Calculated properties

* (100) tetragonal KMgSb surface (P4/nmm), 19.4-Å-thick slab: r2SCAN+rVV10 ionization energy 3.83 eV
* W2Mo2Te3SSe4 (Pm): revTPSS (remark: doubtful: it includes the strain energy of another functional's geometry) formation energy -0.48 eV per atom
* cuprite (Cu2O), nitrogen replacing oxygen, 25% N doping: GGA-PBEsol calculated widest gap near the Fermi level 0.800 eV, calculated gap between filled and empty levels 0.000 eV; vs expt.: undoped Cu2O (Pn-3m): band gap = 2.2 eV (direct)
* CaH2O2 (P-3m1), sheet, 2 layers: PBEsol+D3(BJ) cleavage energy 0.70 J/m²
* monoclinic Ag5CuSn2 (Pm), cadmium replacing tin (site 4 of 4), 12.5% Cd doping: r²SCAN lattice constant a 7.829 Å, lattice constant b 4.710 Å, lattice constant c 7.874 Å, mean distance from the doped site to its 12 nearest neighbours 2.938 Å, change in volume per atom -0.760 %
* (010) orthorhombic GdYGe2 surface (Amm2), 4.3-Å-thick slab: GGA-PBEsol surface energy 1.79 J/m²
* tetragonal HfO2 (P42/nmc): DFT-LDA volume 10.6 Å³ per atom; vs expt.: HfO2 (P21/c): volume = 11.53 Å³/atom (diffraction)
* trigonal InGa4AlAs6 (P3m1), neutral vacancy on the arsenic sublattice (site 1 of 6), periodic cell with 36 atoms: GGA-PBEsol calculated gap between filled and empty levels 0.000 eV
* (11-20) AlN surface, 7.8-Å-thick slab: GGA-PBEsol surface energy 2.43 J/m²
* C40 TaSi2 (P6422), (0001) surface, 8.7 Å film: GGA-PBEsol calculated band gap 0.00 eV; vs expt.: bulk TaSi2 (P6422): band gap = 0 eV (a metal, no gap)
* SnGeS2Se2 (P2/m), sheet, 3 layers: PBEsol+D3(BJ) electron affinity 5.59 eV
* Cu2TeSe (P-6m2), (11-20) surface, 8.1 Å film: GGA-PBE density of states within about 0.2 eV of the Fermi level 0.722 states/eV per atom
* rhombohedral Ga3PO7 (R3m): DFT-LDA formation energy -2.37 eV per atom
* (10-10) wurtzite MgTe surface, 7.9-Å-thick slab: r2SCAN+D4 calculated band gap 3.12 eV; vs expt.: bulk MgTe (β, wurtzite, P63mc): band gap = 3.49 eV (direct)
* trigonal NbBiCl (P3m1), ultrathin sheet, layer count 1: PBE+D3(BJ) work function 3.74 eV
* monoclinic TiTaAl2 (C2/m), neutral vacancy on the aluminum sublattice (next to 4 Al, 5 Ta and 3 Ti), pure-element reservoirs, 36-atom supercell: PET-OMat-S (machine-learned potential) formation energy 2.63 eV
* orthorhombic In2GaAsSb2 (Imm2): GGA-PBE lattice constant a 4.482 Å, lattice constant b 13.49 Å, lattice constant c 6.331 Å, density 5.358 g/cm³, mean distance to the nearest neighbour 2.658 Å, shortest distance between two atoms 2.602 Å
* trigonal Sc4GeTe7 (P-3m1), iodine replacing tellurium (site 4 of 4), site fraction 1/21: HSE (remark: doubtful) net spin moment of the cell 0.500 μB, largest spin moment on one atom 0.042 μB
* trigonal Ca2AsCl (P3m1): GGA-PBE (remark: doubtful) hole mass (harmonic mean over directions) 1.014 m_e
* trigonal Sc9B3InSn2 (P-3m1): r²SCAN density of states within about 0.4 eV of the Fermi level 0.368 states/eV per atom, energy of mixing from Sc3BIn and Sc3BSn in the Pm-3m structure -7.021 meV/atom
* (001) B20 MnSi surface, 4.5-Å-thick slab: GGA-PBE density of states within about 0.2 eV of the Fermi level 0.629 states/eV per atom, spin polarisation near the Fermi level -22.94 %, largest spin moment on one atom 2.770 μB
* tetragonal Pb4Ga2NbVO12 (I4/mmm): PET-OMat-S (machine-learned potential) bulk modulus 152 GPa
* monoclinic In2TeSe (Cm), ultrathin sheet, layer count 2: r2SCAN+D3(BJ) (remark: doubtful) electron affinity 4.14 eV
* orthorhombic Hf3Nb5C5N3 (Amm2): r²SCAN density of states within about 0.4 eV of the Fermi level 0.290 states/eV per atom
* trigonal GaAl2P3 (P3m1), silicon replacing phosphorus (next to 1 Al and 3 Ga), 16.7% Si doping: GGA-PBEsol (remark: doubtful) net spin moment of the cell 0.273 μB, largest spin moment on one atom 0.070 μB
* zircon-type HfSiO4, niobium replacing hafnium, site fraction 1/6: PET-OMat-S (machine-learned potential) substitution energy 3.92 eV
* orthorhombic PtSi: PET-OMat-S (machine-learned potential) formation energy -0.67 eV per atom; vs expt.: formation enthalpy = -120 kJ/mol (298.15 K)
* Al2PAs (R3m): HSEsol calculated widest gap near the Fermi level 1.958 eV, calculated gap between filled and empty levels 1.958 eV
* monoclinic TiNb2Al9 (C2/m), neutral vacancy on the aluminum sublattice (site 2 of 5), pure-element reservoirs, 36-atom supercell: MACE-MPA-0 (machine-learned potential) formation energy 2.13 eV
* orthorhombic CdZn3O4 (Amm2): GGA-PBEsol bulk modulus 119 GPa
* monoclinic TaNbTiVO8 (Cm): GGA-PBEsol density of states within about 0.4 eV of the Fermi level 0.370 states/eV per atom, spin polarisation near the Fermi level 56.44 %, largest spin moment on one atom 1.856 μB, energy of mixing from Nb2TiVO8 and Ta2TiVO8 in the Cm structure 0.045 meV/atom
* rhombohedral Y2Pt2BiSb (R3m), tellurium replacing antimony, site fraction 1/4: GGA-PBEsol calculated gap between filled and empty levels 0.000 eV